First-principles data

Mg2FeTa2O8 (C2/c, monoclinic) by r2SCAN+U (remark: the magnetic order is undecided) => site magnetic moment (max.) 3.44 μB, net magnetization 0.32 T, energy by which FM order is favored over the best competing order -1 meV per magnetic atom
BeZnSi2As4 (I-4), temperature: 600, bands: hse06, doping: 19 by Boltzmann transport at a constant relaxation time (r2SCAN's bands fitted to HSE06's, with spin-orbit coupling) => CRTA Seebeck coefficient α at nh = 10¹⁹ cm⁻³ and T = 600 K 379 μV K⁻¹, hole conductivity effective mass at 600 K and a carrier concentration of 10¹⁹ cm⁻³ 0.48 m₀, complexity factor at 600 K under 10¹⁹ cm⁻³ hole doping 2.8, maximum p-type power factor at 600 K (τ = 10 fs) 33.2 μW/(cm K²), maximum p-type power factor along the best axis at 600 K (τ = 10 fs) 33.3 μW/(cm K²), ratio of the maximum p-type power factor along the best axis to the worst-axis power factor at the same carrier concentration and 600 K 1.0
perovskite LaWN3, temperature: 300 by Boltzmann equation in the hybrid HSE06 => orientationally averaged κph at T = 300 K from the BTE with HSE06 force constants 7.37 W m⁻¹ K⁻¹, HSE06 Boltzmann-transport lattice thermal conductivity κl along the poorest-conducting direction at 300 K 6.65 W m⁻¹ K⁻¹, κL,max/κL,min at 300 K (HSE06, BTE) 1.16, mean frequency-normalised phonon linewidth at 300 K from HSE06 Boltzmann transport 1.94 %, κC/(κP + κC) at 300 K (phonon BTE, HSE06) 6.97 %
InNbO4 (P2/c) by Boltzmann equation in r2SCAN => proportion of κL due to wave-like phonon tunnelling at 300 K (Boltzmann equation, r2SCAN) 4.00 %, r2SCAN Boltzmann-transport lattice thermal conductivity anisotropy (highest/lowest direction) at 300 K 1.80, lattice contribution to the thermal conductivity along the least conducting axis at 300 K, calculated by solving the BTE with the r²SCAN functional 6.86 W m⁻¹ K⁻¹, mean relative phonon linewidth at 300 K (BTE, r2SCAN) 1.70 %, average lattice thermal conductivity at 300 K from the Boltzmann transport equation with r2SCAN 9.78 W m⁻¹ K⁻¹, average lattice thermal conductivity at 300 K for a grain size of 20 nm (r2SCAN) 4.12 W m⁻¹ K⁻¹
CuGa2AsTe2 (I-4m2, tetragonal) by hybrid DFT (HSE06) => phonon thermal conductivity in the direction of highest conductivity at 300 K from HSE06 Boltzmann transport calculations 13.84 W m⁻¹ K⁻¹
ZnAlSbTe (R3m, rhombohedral) by hybrid DFT (HSE06) => 300 K lattice thermal conductivity (LTC) along a from the Peierls–Boltzmann equation using HSE06 16.05 W m⁻¹ K⁻¹, HSE06 phonon thermal conductivity in the b direction at 300 K from Boltzmann transport theory 16.05 W m⁻¹ K⁻¹, HSE06 lattice thermal conductivity κ_lat in the c direction at 300 K from the phonon Boltzmann equation 14.23 W m⁻¹ K⁻¹, cutoff MFP giving half of the total lattice thermal conductivity at 300 K by the BTE with the HSE06 hybrid functional 93.5 nm, Tr(κL)/3 of the isotope-pure crystal at 300 K from the phonon Boltzmann equation with HSE06 16.05 W m⁻¹ K⁻¹, proportion of heat-carrying phonon scattering due to 4-phonon interactions at 300 K (Peierls-Boltzmann equation, HSE06 hybrid functional) 15.0 %
B2 HfCo (Pm-3m), (210) surface by DFT (r2SCAN) => work function 3.9 eV
Sc2Pt4GaGe (P4/mmm, tetragonal) by DFT (r2SCAN) => shear modulus 35 GPa, modulus of elasticity in tension 99 GPa
Hf3GaO (Cmcm, orthorhombic), wavelength: 555, thickness: 200 by PBEsol, from the optical spectrum => Drude plasma energy ħω_p 3.66 eV
β-NaFeO2-type MgSiN2 by Meep, on r2SCAN with the gap of HSE06 => metalens zone efficiency at 633 nm 25 %
HgCd2Zn2Se5 (I-4m2, tetragonal) by Boltzmann equation in r2SCAN => proportion of κL due to wave-like phonon tunnelling at 300 K (Boltzmann equation, r2SCAN) 10.00 %, κL,max/κL,min (r2SCAN, 300 K) 2.84, lowest directional κL at 300 K (r2SCAN) 0.53 W m⁻¹ K⁻¹, mean phonon Γ/ω (r2SCAN, 300 K) 4.1 %, average lattice thermal conductivity at 300 K from the Boltzmann transport equation with r2SCAN 1.19 W m⁻¹ K⁻¹
CrSeBr (Pmmn, orthorhombic) by Boltzmann equation in r2SCAN+rVV10 (remark: without scattering by spins) => r2SCAN+rVV10 anisotropy ratio (max/min) of the lattice thermal conductivity at 300 K 18.0, lattice contribution to the thermal conductivity along the least conducting axis at 300 K, calculated by solving the BTE with the r²SCAN functional 0.97 W m⁻¹ K⁻¹, average lattice thermal conductivity at 300 K from the Boltzmann transport equation with r2SCAN 9.04 W m⁻¹ K⁻¹
CaMn2O4 (P21/c) by r2SCAN+U => mean atomic volume 12 Å³ per atom; vs measured: CaMn2O4 (Pbcm): volume 10.84 Å³/atom (280 K, diffraction)
Fe2TiSi (Fm-3m), temperature: 300 by DFT-PBEsol => phonon thermal conductivity κph in the best heat-conducting direction at 300 K (Boltzmann transport, PBEsol functional) 62.85 W m⁻¹ K⁻¹, directionally averaged isotopically pure lattice thermal conductivity κ_lat at 300 K from the Boltzmann transport equation with the PBEsol functional 76.28 W m⁻¹ K⁻¹, four-phonon scattering fraction for heat-carrying phonons at 300 K (BTE, PBEsol) 7.3 %, MFP above which phonons contribute half of κL at 300 K from the Boltzmann transport equation with PBEsol 41.6 nm, κ_lat (a axis, 300 K, PBEsol BTE) 62.85 W m⁻¹ K⁻¹, lattice thermal conductivity along the b axis at 300 K from the Boltzmann transport equation with PBEsol 62.85 W m⁻¹ K⁻¹
Rh2TaGa(331) surface (Fm-3m, cubic) by DFT (r2SCAN) => work function 4.8 eV
CdZn4Se4S(010) surface (Imm2, orthorhombic) by DFT (r2SCAN) => surface formation energy 0.4 J/m²
Rb3Mn2Cl7 (I4/mmm) by r2SCAN+DMFT at 600 K with no U on the anions => photon energy at α = 5 × 10⁴ cm⁻¹ for an insulator in DMFT 5.3 eV, DMFT solar absorptance of a 200 nm film 0.0 %, α_DMFT(λ = 633 nm) 0.0 per μm, DMFT reflectance at 633 nm 7 %, energy gap of the paramagnetic state in the DFT+DMFT calculation of optical properties 3.9 eV
YMgZn2 (Fm-3m), spin-orbit: if heavy by phonons alone in r2SCAN, at 300 K => intrinsic (phonon-limited) resistivity ρ at 300 K 11.40 μΩ-cm, conduction-electron mean free path at 300 K calculated with r2SCAN plus any correction for spin-orbit interaction 12.2 nm
La3MgO (Pm-3m) by r2SCAN+rVV10, quasi-harmonic to first order => (∂P/∂T)_V at 300 K (r2SCAN) 1.85 MPa/K, r2SCAN mean Grüneisen constant at 300 K including London dispersion 1.24, vdW-corrected r2SCAN CLTE at T = 300 K, averaged over the three axes 10.54 ×10⁻⁶ K⁻¹
NbPd7 (Cmmm, orthorhombic) by DFT (r2SCAN) => net magnetic moment μ 0.0 μ_B/atom
Ti2PbC (P63/mmc, hexagonal) by DFT (r2SCAN) => crystal density 8.39 g/cm^3, energy above the convex hull of competing phases -33 meV/atom, cohesion energy 5.63 eV/atom, density of states at the Fermi energy 0.51 per eV per atom; vs measured: density 8.55 g/cm³ (theoretical density from lattice parameters)
CdInAlSe4 (I-4), (100) surface by r2SCAN+rVV10 => ionization potential 6.2 eV
LaRuSi2 (P21/m, monoclinic) by Meep, on r2SCAN => wire-grid polarizer extinction ratio at 365 nm 29.5 dB, 365 nm transmittance as a wire-grid polarizer 65 %
BaZnO2 (P3121, trigonal) by Boltzmann equation in r2SCAN => proportion of κL due to wave-like phonon tunnelling at 300 K (Boltzmann equation, r2SCAN) 9.33 %, r2SCAN Boltzmann-transport lattice thermal conductivity anisotropy (highest/lowest direction) at 300 K 1.15, lattice contribution to the thermal conductivity along the least conducting axis at 300 K, calculated by solving the BTE with the r²SCAN functional 2.75 W m⁻¹ K⁻¹, mean relative phonon linewidth at 300 K (BTE, r2SCAN) 3.16 %, average lattice thermal conductivity at 300 K from the Boltzmann transport equation with r2SCAN 2.89 W m⁻¹ K⁻¹, average lattice thermal conductivity at 300 K for a grain size of 20 nm (r2SCAN) 1.26 W m⁻¹ K⁻¹